[PET-OMAD-S (machine-learned potential)] NaCl-type RbBr, under an applied pressure of 1.5 GPa: bulk modulus B0 = 21 GPa; vs measured: RbBr (Fm-3m) at ambient pressure: bulk modulus = 13 GPa (polycrystal, 298 K)
[PET-OMAD-S (machine-learned potential)] B1 ZnO: bulk modulus B0 = 172 GPa; vs measured: bulk modulus = 191 GPa (powder, 300 K, X-ray P-V-T Birch-Murnaghan fit)
[PET-OMAD-S (machine-learned potential)] B19 MoIr (Pmma): bulk modulus B0 = 306 GPa
[PBEsol] ZnTe (F-43m), +1% uniaxial strain along [111]: bulk modulus B0 = 51 GPa; vs measured: unstrained ZnTe (F-43m): bulk modulus = 51 GPa